Calculated properties

compound  space group  system  observed  theory  remark  result
monoclinic Ni2InSb  P2_1  under an applied pressure of 16 GPa  -  DFT (PBE)  -  DOS near EF (about ±0.2 eV) 0.414 states/eV per atom
3C-SiC  F-43m  -  -  DFT (PBE)  doubtful: it includes the strain energy of another functional's geometry  ΔE (vs. P3m1 phase) -0.46 meV per atom
hexagonal Ba3N  P6_3/mcm  +1% strain along the [0001] axis, no transverse cell relaxation  -  DFT (PBE)  -  DOS near EF (about ±0.2 eV) 0.781 states/eV per atom; energy difference ΔE with respect to the unstrained lattice 0.614 meV per atom; uniaxial normal stress (compression negative) 0.501 GPa
trigonal Zr2HfO6  P-3m1  under an applied pressure of 10 GPa  -  AM05  -  theoretical direct gap Eg,dir 3.765 eV
Sb4NCl  P3m1  -  -  DFT (PBE)  -  DOS near EF (about ±0.4 eV) 0.354 states/eV per atom
hexagonal WS2  P6_3/mmc  +1% [11-20] uniaxial strain  unstrained WS2 (P63/mmc): volume = 17.68 Å³/atom (diffraction)  GFN1-xTB (tight binding)  -  volume per atom 17.2 Å^3/atom
TaSi  Fm-3m  -  -  DFT (PBE)  without LO-TO splitting  highest-frequency Γ mode without LO–TO splitting 356 cm⁻¹
monoclinic AuAg9InGe  Pm  -  -  MACE-MPA-0 (machine-learned potential)  -  lowest Γ-point phonon frequency excluding acoustic modes (imaginary reported as negative) 36.91 cm⁻¹